DFT results

Within BEEF-vdW, a Pb$_{\mathrm{Sn}}$ center (next to 10 Nb and 2 Ta) in Ta$_{2}$Nb$_{10}$Sn$_{3}$As (#47) (1 in every 6 substituted) (remark: doubtful: it includes the strain energy of another functional's geometry) is found to have a substitution energy E$_{sub}$ of 1.29 eV.

Within r²SCAN, a neutral Nb$_{\mathrm{i}}$ center in LaNbSi$_{3}$ (#194) (periodic cell with 30 atoms) is found to have a maximum displacement of a host atom from its unrelaxed position of 0.791 Å.

A Fe$_{\mathrm{Cu}}$ center in Ba$_{2}$CuZn (#194) (1 in every 8 substituted) was studied in HSE06 (remark: doubtful), where its substitution energy E$_{sub}$ equals 1.13 eV.

Within vdW-DF2, the (010) facet of TiTaW$_{2}$ (#44) (t$_{film}$ = 9.0 Å) is found to have a N(E) within ~0.2 eV of E$_{F}$ of 1.141 states/eV per atom.

Within r²SCAN, Pb2HgO2Cl2 (C2/m) is found to have a lattice parameter along the a axis of 11.90 Å, a b of 3.928 Å, a cell length c of 7.974 Å, a crystal density of 7.646 g/cm³, an average nearest-neighbor distance of 2.427 Å and a β angle of the conventional unit cell of 123.2 degrees.

Within r²SCAN, Sb substituting for Bi in Sc4BiTe2Se (P2/m) (1 in 4) is found to have a N(E) within ~0.4 eV of E$_{F}$ of 0.576 states/eV per atom.

The (001) facet of YGe (#141) (t$_{film}$ = 5.3 Å) was studied in r²SCAN (remark: doubtful), where its workfunction equals 2.66 eV.

Within PET-MAD-S 1.6 (machine-learned potential), the (11$\bar{2}$0) facet of SrPdTe (#187) (t$_{film}$ = 4.6 Å) is found to have a surface energy of 0.72 J/m2.

Within GGA-PBEsol, a neutral V$_{\mathrm{Te}}$ center (site 3 of 7) in MgZn$_{6}$Te$_{7}$ (#160) (periodic cell with 42 atoms) is found to have an average outward breathing displacement of the defect's nearest neighbours of -0.387 Å and a maximum displacement of a host atom from its unrelaxed position of 0.923 Å.

Within rVV10, cadmium bromide (CdBr$_{2}$) (#12) (remark: doubtful: it relaxed to a cell whose proportions differ from the given one's by over 8%) is found to have a V/N of 29.5 Å^3/atom.

Within r2SCAN+rVV10, Hf$_{3}$TaNi$_{2}$ (#42) is found to have a calculated energy band gap of 0.00 eV.

A neutral V$_{\mathrm{Fe}}$ center in BaMnFeAs$_{2}$ (#119) (periodic cell with 25 atoms) was studied in r²SCAN, where its average outward breathing displacement of the defect's nearest neighbours equals 0.034 Å and its maximum displacement of a host atom from its unrelaxed position equals 0.106 Å.

Within GGA-PBEsol, a neutral Sn$_{\mathrm{Pt}}$ center (next to 3 Pt and 3 Sn) in Ba$_{2}$Pt$_{4}$InSn (#164) (periodic cell with 32 atoms) is found to have a N(E) within ~0.4 eV of E$_{F}$ of 0.440 states/eV per atom.

The (101) facet of CaMg$_{5}$Y$_{4}$ (#123) (t$_{film}$ = 11.1 Å) was studied in LDA, where its workfunction equals 2.47 eV.

Within r2SCAN+D3(BJ)-ATM, the (10$\bar{1}$0) facet of CaPd$_{2}$Sn (#194) (t$_{film}$ = 3.9 Å) (remark: doubtful) is found to have a N(E) within ~0.2 eV of E$_{F}$ of 0.586 states/eV per atom.

Within r²SCAN, Sr$_{4}$Pb$_{4}$SiGe$_{3}$ (#6) is found to have an average distance d$_{avg}$ from Si to the 9 nearest atoms of 3.241 Å and an average distance d$_{avg}$ from Ge to the 9 nearest atoms of 3.261 Å.

A Sn$_{\mathrm{Nb}}$ center (site 2 of 2) in Ti$_{2}$WNb$_{2}$C$_{5}$ (#160) (1 in every 8 substituted) was studied in optB88-vdW (remark: doubtful: it includes the strain energy of another functional's geometry), where its substitution energy E$_{sub}$ equals 6.65 eV.

Within r²SCAN, the (110) facet of rutile-type molybdenum dioxide (t$_{film}$ = 13.9 Å) is found to have an average nearest-neighbor distance of 1.935 Å, a film thickness t from the outermost nuclear positions of 13.70 Å and a separation of the closest pair of atoms of 1.808 Å.

Within HSE06, the (110) facet of Heusler ScPd$_{2}$Sn (t$_{film}$ = 6.9 Å) is found to have a calculated energy band gap of 0.00 eV. In the lab, bulk ScPd2Sn (Fm-3m) shows a band gap of 0 eV (a metal, no gap).

Ir substituting for Si in Bi2Si3O9 (P63/m) (1 in 6) was studied in r²SCAN, where its total spin moment m$_{s}$ of the cell equals 1 μ_B and its maximum spin magnetic moment on a single atom equals 0.428 μ_B.

A neutral V$_{\mathrm{In}}$ center in InAlNSb (#156) (periodic cell with 36 atoms) was studied in r²SCAN, where its average outward breathing displacement of the defect's nearest neighbours equals 0.557 Å and its maximum displacement of a host atom from its unrelaxed position equals 0.558 Å.

Mg$_{3}$Y$_{3}$Pt$_{2}$Al (#189) was studied in rVV10 (remark: doubtful: it includes the strain energy of another functional's geometry), where its formation energy equals -0.71 eV atom⁻¹.

Within GGA-PBEsol, Zr substituting for Ti (site 2 of 2) in Ti3NbGe8 (C222) (1 in 6) is found to have a substitution energy E$_{sub}$ of -0.25 eV.

Within GGA-PBEsol, the (110) facet of CoPdZn$_{2}$ (#123) (t$_{film}$ = 4.1 Å) is found to have a surface energy of 1.57 J/m2.